DFT results

LuB2C2 (space group P4/mbm) by LDA => volume 9.2 Å³/atom; vs experiment: volume 9.76 Å³/atom (diffraction)
LaCa3 (space group Pm-3m) by r2SCAN+D3(BJ) => computed band gap 0.00 eV
ZnCd2S2Se (space group P3m1), In at the Zn position, 1 of 4 replaced by GGA-PBEsol (remark: doubtful) => net spin moment of the cell 0.108 μB, largest spin moment on one atom 0.036 μB
GaTlCo4Mn2 (space group R-3m), Fe at the Mn position, 1 of 8 replaced by r²SCAN (remark: doubtful) => density of states within about 0.4 eV of the Fermi level 0.756 states/eV per atom, spin polarisation near the Fermi level -36.65 %